Simulation summary

## C₂F₃N (space group P2₁/c), 1.5 GPa
B3LYP results
calculated minimum direct band gap: 8.863 eV

## RbLiPtF6 (space group P312)
r2SCANh results
calculated minimum direct band gap: 4.577 eV

## SrCaPd₂O₆ (space group Amm2)
HSE06 results
calculated minimum direct band gap: 2.236 eV

## ordered CdSe₀.₂₅Te₀.₇₅ (space group P3m1)
r2SCAN results
calculated minimum direct band gap: 0.814 eV

## C5H4O3 (space group P21/c), at 6 GPa
rVV10 results
calculated minimum direct band gap: 3.034 eV

## MgZnNa4Si2Se8 (space group Amm2), at 3 GPa
vdW-DF results
calculated minimum direct band gap: 1.537 eV

## Sb₂AsS₂ (space group C2/m), (001) in-plane biaxial strain of +2.25%
HSE06+D3 results
calculated minimum direct band gap: 0.725 eV
E(ε) − E(0): 5.075 meV atom⁻¹
average of the two in-plane principal stresses (tension taken as positive): 1.503 GPa

## In7GaP2As6 (space group Pmm2), -1% biaxial strain in the (001) plane
B3LYP results
calculated minimum direct band gap: 0.887 eV

## CsHg2TlTe4 (space group I222)
DD-r2SCANH results
calculated minimum direct band gap: 1.954 eV

## Li₃AgH₄Se₄ (space group P2), at the lattice parameters of NaLi₃H₄Se₄
MS2 results
calculated minimum direct band gap: 2.695 eV

## MoO₃-II, (001) in-plane biaxial strain of -1.5%
M06 results
calculated minimum direct band gap: 4.801 eV
median energy of optical transitions: 8.195 eV
experimental value: MoO3 (orthorhombic alpha-MoO3, Pnma): smallest direct gap 3.2 eV (nanostructure, diffuse reflectance spectroscopy)

## In₂B₃N₅ (space group I4̄m2), 4 GPa
TASK results
calculated minimum direct band gap: 1.220 eV

## GaB₄P₄Sb (space group Imm2)
mBEEF results
remark: doubtful: the gap is so narrow that the bands may be crossed or inverted
calculated minimum direct band gap: 0.105 eV

## YNbSe4 (space group C2/c)
r2SCAN results
remark: doubtful: the gap is so narrow that the bands may be crossed or inverted
calculated minimum direct band gap: 0.364 eV

## NaCaInF₆ (space group P3)
r2SCAN+rVV10 results
calculated minimum direct band gap: 5.396 eV

## SrPtF6 (space group Fm-3m), +4.5% biaxial strain in the (001) plane
r2SCAN results
calculated minimum direct band gap: 2.917 eV

## Ba₂Ca₂Zn₂AsPBi₂ (space group Cm), 4.5 GPa
HSE06 results
calculated minimum direct band gap: 0.887 eV

## ZnInGaSe₃Te (space group P1), uniaxially strained by -2.4% along [100]
r2SCAN results
calculated minimum direct band gap: 1.499 eV

## Al₈N₂AsP₃Sb₂ (space group C2)
r2SCANh results
calculated minimum direct band gap: 1.717 eV
median energy of optical transitions: 5.198 eV

## LaFCl₂ (space group R3m), uniaxially strained by +0.5% along [11̄00]
B3LYP results
calculated minimum direct band gap: 6.475 eV

## SrCa₃Zn₂N₂As₂ (space group Pm)
BLYP results
calculated minimum direct band gap: 0.940 eV

## SiCl₄ (space group I4̄3m), 1 GPa
HSE06+D3 results
calculated minimum direct band gap: 7.498 eV
hole effective mass (harmonic mean over directions): 1.823 mₑ

## Y₆WO₁₂ (space group R3̄)
evGW0@PBEsol results
calculated minimum direct band gap: 5.325 eV

## Au2AlGaSe4 (space group I-4)
r2SCAN0 results
calculated minimum direct band gap: 1.560 eV
median energy of optical transitions: 5.933 eV